First-principles data

When CsHS (space group P21/m) is calculated with MN15-L, the computed smallest direct gap is 2.820 eV.

We ran DFT-HSE06 on BaSi<sub>6</sub>N<sub>8</sub>O (space group Imm2) (-2.4% biaxial strain in the (001) plane) and found that its computed smallest direct gap is 5.836 eV.

Experiment gives unstrained CaO (NaCl structure, Fm-3m) a smallest direct gap of 6.88 eV (2 K, at X). We ran DD-RSH-CAM on CaO (-2% biaxial strain in the (111) plane) and found that its computed smallest direct gap is 7.342 eV.

We ran TASK on HfSiC<sub>2</sub> (space group P6<sub>3</sub>mc) (at 5 GPa) and found that its computed smallest direct gap is 1.704 eV.

We ran MVS on Pb3S2Te (space group P-3m1) and found that its computed smallest direct gap is 0.672 eV.

We ran DFT-HSE06 on Ga<sub>3</sub>PAsSb (space group Cm) and found that its computed smallest direct gap is 0.420 eV and its hole mass (harmonic mean over directions) is 0.135 m_e.

Measurements on unstrained CuAlSe2 (I-42d) find a band gap of 2.6 eV. We ran DFT-HSE06 on chalcopyrite CuAlSe<sub>2</sub> (space group I-42d) (-2% biaxial strain in the (100) plane) and found that its computed smallest direct gap is 2.347 eV.

We ran DFT-r2SCAN on Ca3Mg2Cu2As4 (space group P-3m1) and found that its computed smallest direct gap is 1.070 eV.

We ran evGW0@r2SCAN on MgZnCdHgSe4 (space group I-4) and found that its computed smallest direct gap is 1.942 eV.

When NaScH<sub>4</sub> (space group Cmcm) is calculated with DFT-HSE06, the computed smallest direct gap is 2.820 eV and the hole mass (harmonic mean over directions) is 1.256 m_e.

We ran DD-r2SCANH on BaMg<sub>2</sub>O<sub>3</sub> (space group Immm) and found that its computed smallest direct gap is 6.334 eV.

In experiments on Li3Sb (Fm-3m), the smallest direct gap is 3.1 eV (film, optical). We ran sX-LDA on Li3Sb (space group Pm-3n) and found that its computed smallest direct gap is 0.643 eV.